Hg2Mg3S4Se [R3m]
functional: PBEsol
ΔEf: -0.91 eV/atom

hexagonal MgB₂
functional: HSE06
remark: doubtful: it includes the strain energy of another functional's geometry
ΔEf: -0.13 eV/atom
observed: formation enthalpy = -55.66 kJ/mol (calorimetry)

Rh₇Al [Fm3̄m, no. 225]
functional: PET-OMat-S (machine-learned potential)
ΔEf: -0.27 eV/atom

Sr₃SbBr₃ [Pm3̄m, no. 221]
functional: PET-MAD-S 1.6 (machine-learned potential)
ΔEf: -2.14 eV/atom

CuAgAl₂C₂O₂Cl₈ [P1, no. 1]
functional: r2SCAN-L
remark: doubtful: it includes the strain energy of another functional's geometry
ΔEf: -1.18 eV/atom

Hg₃ZnSe₄ [R3m, no. 160]
functional: r²SCAN
ΔEf: -0.38 eV/atom

LaCu₂Au [P4/mmm, no. 123]
functional: HSE06
ΔEf: -0.03 eV/atom

Ir4Bi4Se3S [R3]
functional: HSE06
ΔEf: -0.40 eV/atom

BaH₄O₂BrCl [Cm, no. 8]
functional: MS1
ΔEf: -1.51 eV/atom

W2Pt3 [I4/mmm]
functional: PET-OMat-S (machine-learned potential)
ΔEf: -0.25 eV/atom

BaLa₂Ru [R3m, no. 160]
functional: vdW-DF-cx
ΔEf: -0.08 eV/atom

Cd₂Hg₂SSe₃ [P3m1, no. 156]
functional: r²SCAN
ΔEf: -0.51 eV/atom